Calculated properties

formula & symmetry & system & functional & result & observed \\
\hline
ordered Ta1.5Nb1.5VN4 & P3m1, No. 156 & -2.4% equibiaxial strain in (0001) & PBEsol & unit cell dimension a 2.820 Å; c 22.64 Å; density 11.03 g/cm^3; average distance from each atom to its closest neighbor 2.143 Å; smallest first-neighbour distance of nitrogen 2.074 Å; first-shell N bond distance (max.) 2.188 Å & - \\
Ag1 Cu1 O1 & Cmme, No. 67 & - & PBE & unit cell dimension a 6.045 Å; length of lattice vector b 7.533 Å; c 4.145 Å; density 6.595 g/cm^3; average distance from each atom to its closest neighbor 1.937 Å; smallest first-neighbour distance of copper 1.829 Å & - \\
Fe1 Ni1 & Pm-3m, No. 221 & - & LDA & unit cell dimension a 2.768 Å; density 8.968 g/cm^3; average distance from each atom to its closest neighbor 2.397 Å & Fe1 Ni1 (tetrataenite, P4/mmm): density 8.28 g/cm³ \\
In1 N3 Sc2 & C2/m, No. 12 & +2.4% equibiaxial strain in (001) & PBE & unit cell dimension a 17.16 Å; length of lattice vector b 3.318 Å; c 5.558 Å; density 5.525 g/cm^3; average distance from each atom to its closest neighbor 2.240 Å; smallest first-neighbour distance of indium 2.283 Å & - \\
C6 Ta5 Ti1 & Cmmm, No. 65 & +1.5% axial strain in the [100] direction & PBEsol & unit cell dimension a 4.488 Å; c 4.413 Å; density 13.01 g/cm^3; average distance from each atom to its closest neighbor 2.186 Å; mean transverse strain ε_trans -0.231 % & - \\
Co5 O12 Sb1 & C2/m, No. 12 & - & PBE+D3(BJ) & unit cell dimension a 4.988 Å; length of lattice vector b 8.639 Å; c 8.996 Å; density 5.304 g/cm^3; average distance from each atom to its closest neighbor 1.897 Å; β (conventional cell) 100.7 ° & - \\
AgAsSe2 & R-3m & at 1.5 GPa & r²SCAN & unit cell dimension a 3.870 Å; c 19.43 Å; density 6.734 g/cm^3; average distance from each atom to its closest neighbor 2.737 Å; smallest first-neighbour distance of arsenic 2.714 Å; first-shell As bond distance (max.) 2.714 Å & AgAsSe2 (R-3m) at ambient pressure: a = 3.915, c = 20.376 Å (diffraction) \\
Co1 Fe2 Rh1 & Fm-3m, No. 225 & - & PBEsol & unit cell dimension a 5.780 Å; density 9.407 g/cm^3; average distance from each atom to its closest neighbor 2.503 Å & - \\
Co3 Fe4 Mn1 & Pm, No. 6 & -0.5% axial strain in the [001] direction & PBEsol & unit cell dimension a 4.863 Å; length of lattice vector b 3.978 Å; c 4.848 Å; density 8.544 g/cm^3; average distance from each atom to its closest neighbor 2.420 Å; smallest first-neighbour distance of manganese 2.417 Å & - \\
Eu1 Ge1 Ir1 & Pnma, No. 62 & - & PBE+U & unit cell dimension a 7.493 Å; length of lattice vector b 4.523 Å; c 7.269 Å & - \\
Hf1 N3 Ti1 Zr1 & Imm2, No. 44 & +1.6% equibiaxial strain in (001) & PBE & unit cell dimension a 3.217 Å; length of lattice vector b 4.552 Å; c 9.398 Å; density 8.678 g/cm^3; average distance from each atom to its closest neighbor 2.222 Å; smallest first-neighbour distance of titanium 2.211 Å & - \\
C3 N1 Ti4 & R-3m, No. 166 & - & PBE & unit cell dimension a 3.050 Å; c 29.85 Å; density 5.002 g/cm^3; average distance from each atom to its closest neighbor 2.139 Å; smallest first-neighbour distance of titanium 2.123 Å; first-shell Ti bond distance (max.) 2.182 Å & - \\
cubic SrTiO3 & Pm-3m & at 7.5 GPa & PBE & unit cell dimension a 3.888 Å; density 5.183 g/cm^3; average distance from each atom to its closest neighbor 2.105 Å; ⟨d_NN⟩ (Ti site, 6-fold coordination) 1.944 Å & SrTiO3 (Pm-3m) at ambient pressure: a = 3.905 Å (diffraction), density 5.13 g/cm³ (specific gravity) \\
Ga2Al3As5 & I-4m2 & +1.6% biaxial strain in the (001) plane & PBE & unit cell dimension a 4.128 Å; c 28.20 Å; density 4.111 g/cm^3; average distance from each atom to its closest neighbor 2.497 Å; smallest first-neighbour distance of gallium 2.507 Å; first-shell Ga bond distance (max.) 2.507 Å & - \\
Al2 Fe1 Mn1 Sn2 & P-4m2, No. 115 & -2.4% equibiaxial strain in (001) & PBEsol & unit cell dimension a 3.980 Å; c 6.072 Å; density 6.942 g/cm^3; average distance from each atom to its closest neighbor 2.562 Å; smallest first-neighbour distance of tin 2.685 Å; first-shell Sn bond distance (max.) 3.317 Å & - \\
orthorhombic Cu2GeSe3 & Imm2, No. 44 & +0.5% equibiaxial strain in (001) & r²SCAN & unit cell dimension a 4.006 Å; length of lattice vector b 11.79 Å; c 5.505 Å; density 5.579 g/cm^3; average distance from each atom to its closest neighbor 2.389 Å; smallest first-neighbour distance of selenium 2.378 Å & Cu2GeSe3 (Imm2): a = 5.589, c = 5.485 Å (298 K, on the paper's own axes); unstrained Cu2GeSe3 (Imm2): density 5.57 g/cm³ \\